{"formula": "V2MgS6", "sg": "C2/m", "xc": "r2SCAN", "wavenumber of the lowest-lying optical phonon at the Brillouin zone centre (negative if imaginary) [1/cm]": 86.61}
{"formula": "Au2Mo", "sg": "C2/c", "xc": "PBEsol", "DOS near EF (about ±0.2 eV) [states/eV per atom]": 0.958, "unscreened plasma energy averaged over polarisation directions [eV]": 3.471, "ρ × λ (directional average) [10⁻¹⁶ Ω m²]": 12.21}
{"formula": "ordered AlP0.6As0.4", "sg": "R3m", "xc": "PET-OMat-S (machine-learned potential)", "wavenumber of the lowest-lying optical phonon at the Brillouin zone centre (negative if imaginary) [1/cm]": 57.64}
{"formula": "Ca4PbTe5", "sg": "I4/mmm", "xc": "r2SCAN+rVV10", "E_form [eV per atom]": -1.6}
{"formula": "Os2TiGe", "sg": "Fm-3m", "xc": "PBEsol", "wavenumber of the lowest-lying optical phonon at the Brillouin zone centre (negative if imaginary) [1/cm]": 184.8}
{"formula": "PbCo2LaSi", "sg": "I4mm", "xc": "PBEsol", "bulk modulus B0 [GPa]": 103}
{"formula": "Hf3CO2", "sg": "Immm", "case": "(001) biaxial strain, ε = -1%", "xc": "r2SCAN", "DOS near EF (about ±0.2 eV) [states/eV per atom]": 0.263, "strain-induced change in total energy [meV/atom]": 3.036, "mean biaxial stress (tension positive) [GPa]": -4.329}
{"formula": "Sr3AsBr3", "sg": "Pm-3m", "case": "in the Sr3SbBr3 lattice", "xc": "PBEsol", "calculated direct gap Eg,dir [eV]": 1.508}
{"formula": "CuZr3N4", "sg": "I4/mmm", "xc": "MACE-MPA-0 (machine-learned potential)", "mean atomic volume [Å³ per atom]": 12}
{"formula": "cubic TaKO3", "case": "+1.2% [001] uniaxial strain", "xc": "r2SCAN", "mean atomic volume [Å³ per atom]": 13, "measured": "unstrained TaKO3 (Pm-3m): volume = 12.69 Å³/atom (298 K, diffraction)"}
{"formula": "VBaN3", "sg": "Cmcm", "xc": "r2SCAN", "wavenumber of the lowest-lying optical phonon at the Brillouin zone centre (negative if imaginary) [1/cm]": -386.2}
{"formula": "barium monoferrite (Fe2BaS4)", "sg": "I4/m", "xc": "PBEsol", "mean atomic volume [Å³ per atom]": 20}